First-principles data

* CrGeO4 (space group C2/m): r2SCAN+U largest local moment 1.79 μ_B, saturation magnetic polarisation Js 0.41 T, unsigned degree of spin polarisation at EF 100 %, min(E_non-FM) − EFM 6 meV per magnetic atom
* α-CrPO4: r2SCAN+U largest local moment 2.44 μ_B, saturation magnetic polarisation Js 0.00 T, min(E_non-FM) − EFM -7 meV per magnetic atom; vs experimental value: CrPO4 (β, CrVO4 type, Cmcm): ordered moment = 2.5 μB (for Cr, neutron diffraction)
* Gd2SnI2 (space group P-3m1, trigonal): r2SCAN+rVV10 largest local moment 7.10 μ_B, saturation magnetic polarisation Js 0.00 T, min(E_non-FM) − EFM -16 meV per magnetic atom
* Cr3O8 (space group C2/m, monoclinic): r2SCAN+U+rVV10 largest local moment 1.63 μ_B, saturation magnetic polarisation Js 0.00 T, min(E_non-FM) − EFM -2 meV per magnetic atom
* Mn2VGe (space group Fm-3m, cubic): r2SCAN largest local moment 3.50 μ_B, saturation magnetic polarisation Js 1.03 T, unsigned degree of spin polarisation at EF 48 %
* NiMnSb2O6 (space group C2/c, monoclinic): r2SCAN+U largest local moment 2.75 μ_B, saturation magnetic polarisation Js 0.49 T, min(E_non-FM) − EFM 6 meV per magnetic atom
* YCo2GaC (space group Cmcm, orthorhombic): r2SCAN largest local moment 0.66 μ_B, saturation magnetic polarisation Js 0.00 T, unsigned degree of spin polarisation at EF 0.00 %, min(E_non-FM) − EFM -8 meV per magnetic atom
* TiFeAs (space group P-62m, hexagonal): r2SCAN largest local moment 2.19 μ_B, saturation magnetic polarisation Js 0.00 T, unsigned degree of spin polarisation at EF 0.00 %, min(E_non-FM) − EFM -84 meV per magnetic atom
* LiZr3In4 (space group I4/mmm, tetragonal): r2SCAN+rVV10 (remark: the magnetic order is undecided) largest local moment 0.13 μ_B, saturation magnetic polarisation Js 0.04 T, unsigned degree of spin polarisation at EF 5 %, min(E_non-FM) − EFM -1 meV per magnetic atom
* Ti3Se4 (space group C2/m): r2SCAN (remark: the magnetic order is undecided) largest local moment 0.77 μ_B, saturation magnetic polarisation Js 0.00 T, unsigned degree of spin polarisation at EF 0.00 %
* O1-CoO2 (space group P-3m1): r2SCAN+U+rVV10 (remark: the magnetic order is undecided) largest local moment 1.04 μ_B, saturation magnetic polarisation Js 0.00 T
* Fe2Ge3 (space group R-3c, rhombohedral): r2SCAN largest local moment 1.85 μ_B, saturation magnetic polarisation Js 0.00 T, unsigned degree of spin polarisation at EF 0.00 %, min(E_non-FM) − EFM -92 meV per magnetic atom
* PdSnF6 (space group R-3): r2SCAN largest local moment 1.46 μ_B, saturation magnetic polarisation Js 0.00 T, min(E_non-FM) − EFM -5 meV per magnetic atom
* La2MgNi9 (space group R3m): r2SCAN (remark: the magnetic order is undecided) largest local moment 0.36 μ_B, saturation magnetic polarisation Js 0.14 T, unsigned degree of spin polarisation at EF 48 %, min(E_non-FM) − EFM 2 meV per magnetic atom
* Ta6W5Fe (space group Immm): r2SCAN largest local moment 1.66 μ_B, saturation magnetic polarisation Js 0.00 T, unsigned degree of spin polarisation at EF 0.00 %, min(E_non-FM) − EFM -17 meV per magnetic atom
* Co5Ir (space group C2/m, monoclinic): r2SCAN largest local moment 2.05 μ_B, saturation magnetic polarisation Js 1.75 T, unsigned degree of spin polarisation at EF 62 %, min(E_non-FM) − EFM 199 meV per magnetic atom
* Sc2Co3Cu (space group R-3m, rhombohedral): r2SCAN largest local moment 1.60 μ_B, saturation magnetic polarisation Js 0.47 T, unsigned degree of spin polarisation at EF 2 %, min(E_non-FM) − EFM 12 meV per magnetic atom
* glaserite-type Rb1.5Na0.5RuO4: r2SCAN largest local moment 0.78 μ_B, saturation magnetic polarisation Js 0.00 T, min(E_non-FM) − EFM -5 meV per magnetic atom
* Ba8Ca3Nb5O24 (space group I4/mmm, tetragonal): r2SCAN largest local moment 0.10 μ_B, saturation magnetic polarisation Js 0.02 T, unsigned degree of spin polarisation at EF 80 %, min(E_non-FM) − EFM 4 meV per magnetic atom
* La4Os6O19 (space group I23, cubic): r2SCAN largest local moment 0.63 μ_B, saturation magnetic polarisation Js 0.06 T, unsigned degree of spin polarisation at EF 94 %, min(E_non-FM) − EFM -29 meV per magnetic atom
* Hf2MoIr (space group Fm-3m, cubic): r2SCAN (remark: the magnetic order is undecided) largest local moment 0.14 μ_B, saturation magnetic polarisation Js 0.03 T, unsigned degree of spin polarisation at EF 30 %, min(E_non-FM) − EFM 2 meV per magnetic atom
* In6IrO12 (space group R-3, rhombohedral): r2SCAN largest local moment 1.14 μ_B, saturation magnetic polarisation Js 0.00 T, min(E_non-FM) − EFM -5 meV per magnetic atom
* Sr6BiO8 (space group Fm-3m): r2SCAN (remark: the magnetic order is undecided) largest local moment 0.08 μ_B, saturation magnetic polarisation Js 0.03 T, unsigned degree of spin polarisation at EF 49 %
* MoCoSi (space group Pnma, orthorhombic): r2SCAN largest local moment 0.66 μ_B, saturation magnetic polarisation Js 0.28 T, unsigned degree of spin polarisation at EF 34 %, min(E_non-FM) − EFM 7 meV per magnetic atom
* spherocobaltite (CoCO3): r2SCAN largest local moment 2.59 μ_B, saturation magnetic polarisation Js 0.00 T, min(E_non-FM) − EFM -10 meV per magnetic atom; vs experimental value: saturation magnetisation = 0.0603 T (in the basal plane, spontaneous weak ferromagnetic moment of canted antiferromagnet, not sublattice saturation)
* ScMoO4 (space group Pbcn): r2SCAN+U largest local moment 0.55 μ_B, saturation magnetic polarisation Js 0.00 T, min(E_non-FM) − EFM -1 meV per magnetic atom
* Cu8Fe2O5(PO4)4 (space group C2/m): r2SCAN+U largest local moment 4.01 μ_B, saturation magnetic polarisation Js 0.00 T, min(E_non-FM) − EFM -38 meV per magnetic atom
* La3GdO (space group Pm-3m, cubic): r2SCAN+rVV10 largest local moment 7.82 μ_B, saturation magnetic polarisation Js 0.00 T, unsigned degree of spin polarisation at EF 0.00 %, min(E_non-FM) − EFM -133 meV per magnetic atom
* LaThCo4 (space group R3m): r2SCAN largest local moment 1.56 μ_B, saturation magnetic polarisation Js 0.00 T, unsigned degree of spin polarisation at EF 0.00 %
* Gd2Co7-type Pr2Ni7: r2SCAN (remark: 4f moments left out; the magnetic order is undecided) largest local moment 0.49 μ_B, saturation magnetic polarisation Js 0.15 T, unsigned degree of spin polarisation at EF 44 %, min(E_non-FM) − EFM 1 meV per magnetic atom; vs experimental value: Pr2Ni7 (phase not stated): saturation moment per atom = 0.484 μB
* calcite-type TiBO3: r2SCAN (remark: the magnetic order is undecided) largest local moment 0.74 μ_B, saturation magnetic polarisation Js 0.25 T, min(E_non-FM) − EFM 0.0 meV per magnetic atom
* cubic Laves phase NpIr2: r2SCAN largest local moment 3.59 μ_B, saturation magnetic polarisation Js 0.77 T, unsigned degree of spin polarisation at EF 47 %, min(E_non-FM) − EFM 18 meV per magnetic atom; vs experimental value: ordered moment = 0.6 μB (polycrystal, for Np, 237Np Mössbauer hyperfine field)